When MgZn2SSe2 (I-4m2) is calculated with PET-OMAD-S (machine-learned potential), the volume is 22.4 Å³ per atom.
We ran DFT-PBEsol on orthorhombic Ge1 Si6 Sn1 (No. 25) and found that its volume is 22.0 Å³ per atom.
When tetragonal Br4 Fe1 Rb2 (No. 139) is calculated with DFT (r2SCAN) (remark: not the ground state), the volume is 33.8 Å³ per atom.
When rhombohedral Bi2 Pb3 S6 (No. 166) is calculated with r2SCAN+rVV10, the volume is 26.1 Å³ per atom. Measurements on Bi2 Pb3 S6 (Cmcm) find a volume of 25.89 Å³/atom (diffraction).
We ran DFT-PBEsol on monoclinic Ac1 Na2 S3 Te1 Y1 (No. 6) and found that its volume is 26.3 Å³ per atom.
We ran DFT-PBEsol on orthorhombic As1 H2 Rb1 (No. 44) and found that its volume is 23.5 Å³ per atom.
When trigonal C4 Hf1 Mo1 Si2 (No. 156) is calculated with DFT-PBEsol, the volume is 12.2 Å³ per atom.
We ran TM on monoclinic As2 Au1 Ge1 (No. 12) (+3% (100) biaxial strain) and found that its volume is 20.5 Å³ per atom.
We ran DFT (r2SCAN) on cubic Al1 Sb1 V6 (No. 200) and found that its volume is 14.3 Å³ per atom.
When rhombohedral Co1 F6 Ga1 (No. 148) is calculated with DFT-PBEsol, the volume is 11.9 Å³ per atom.
We ran DFT (LDA) on rhombohedral Al5 As4 In2 P3 (No. 160) (uniaxial strain ∥ [0001]: -1.5%) and found that its volume is 22.5 Å³ per atom.
We ran AM05 on cubic Cd4 Se3 Te1 (No. 221) and found that its volume is 23.6 Å³ per atom.